DFT results

Q: What does DFT (PBE) give for a (0001)-oriented surface of Rh₃W [P6₃/mmc, #194] (8.8 Å thick film)?
A: The calculated VBM–CBM gap is 0.00 eV.

Q: What does hybrid DFT (HSE06) give for ScHO₂ [Cmc2₁, #36]?
A: The calculated VBM–CBM gap is 6.29 eV.

Q: What does rev-vdW-DF2 give for a sheet of Pb3CSe [P3m1] (2 layers)?
A: The calculated VBM–CBM gap is 0.00 eV.

Q: What does HSE06@PBE give for a (112̄0)-oriented surface of lithium niobate-type ZnGeO₃ (10.2 Å thick film)?
A: The calculated VBM–CBM gap is 2.66 eV.

Task: estimate the hybrid DFT (HSE06) result for a (100)-oriented surface of theta-Al₂O₃ (5.8 Å thick film).
Answer: calculated VBM–CBM gap 5.86 eV
In the lab, bulk Al2O3 (θ, C2/m) shows a band gap of 7.4 eV.

Q: What does HSE06@PBE give for a (101̄0)-oriented surface of WZ InP (3.6 Å thick film)?
A: The calculated VBM–CBM gap is 2.50 eV.
In experiments on InP (P63mc), the band gap is 1.42 eV (nanostructure, 300 K, photoluminescence).

Q: What does DFT (PBEsol) give for a (111)-oriented surface of Si-I (hydrogen-terminated film, 9.5 Å thick)?
A: The calculated VBM–CBM gap is 1.03 eV.
In the lab, bulk Si (cubic, Fd-3m) shows a band gap of 1.11 eV.

Task: estimate the HSE06@PBE result for AlGaInN₃ [P2₁, #4].
Answer: calculated VBM–CBM gap 2.89 eV

Task: estimate the PBE+D3(BJ) result for W3S4Se2 [Cm].
Answer: calculated VBM–CBM gap 0.86 eV

Q: What does DFT (r2SCAN) give for a (010)-oriented surface of Al₄PAsSb₂ [Cm, #8] (6.2 Å thick film)?
A: The calculated VBM–CBM gap is 0.35 eV.

Q: What does revPBE give for a (0001)-oriented surface of 4H-Ge (hydrogen-terminated film, 20.0 Å thick) (remark: doubtful: so small a gap may close between the k-points)?
A: The calculated VBM–CBM gap is 0.07 eV.

Q: What does TPSS give for a sheet of Sn2SSe3 [Cm] (1 layer)?
A: The calculated VBM–CBM gap is 0.93 eV.

Q: What does HSEsol give for a (112̄0)-oriented surface of CrLiPBr [P3m1, #156] (5.3 Å thick film)?
A: The calculated VBM–CBM gap is 1.24 eV.

Q: What does DFT-LDA give for W₂Se₃S [Cm, #8]?
A: The calculated VBM–CBM gap is 0.79 eV.

Q: What does revPBE give for IrTaSi₂ [Pmn2₁, #31]?
A: The calculated VBM–CBM gap is 0.00 eV.

Q: What does HSE06@PBE give for MoWSeTe₃ [P3m1, #156]?
A: The calculated VBM–CBM gap is 1.06 eV.

Q: What does DFT (PBE) give for a (010)-oriented surface of Al₂GaInN₄ [Cm, #8] (6.5 Å thick film)?
A: The calculated VBM–CBM gap is 1.55 eV.

Task: estimate the DFT (r2SCAN) result for a (101̄0)-oriented surface of 2H-GaAs (10.5 Å thick film).
Answer: calculated VBM–CBM gap 1.36 eV
When bulk GaAs (phase not stated) is measured, the band gap is 1.42 eV (crystalline material).

Task: estimate the HSE06@PBE result for CdZnBr4 [C2/m].
Answer: calculated VBM–CBM gap 3.93 eV

Task: estimate the DFT (PBEsol) result for a (112̄0)-oriented surface of ZnHgS₂ [R3m, #160] (5.9 Å thick film).
Answer: calculated VBM–CBM gap 1.56 eV

Task: estimate the DFT (PBE) result for Ga₄P₂NAs [Pm, #6].
Answer: calculated VBM–CBM gap 0.00 eV

Task: estimate the DFT-LDA result for the (010) surface of V2O5 [Pmmn] (11.6 Å film).
Answer: calculated VBM–CBM gap 0.69 eV
When bulk V2O5 (Pmmn) is measured, the band gap is 2.06 eV (powder, diffuse reflectance).

Q: What does DFT (PBEsol) give for a (100)-oriented surface of Fe₂Ru [Fmmm, #69] (5.7 Å thick film)?
A: The calculated VBM–CBM gap is 0.00 eV.

Task: estimate the DFT (PBE) result for GaAl2PAs2 [P3m1].
Answer: calculated VBM–CBM gap 1.24 eV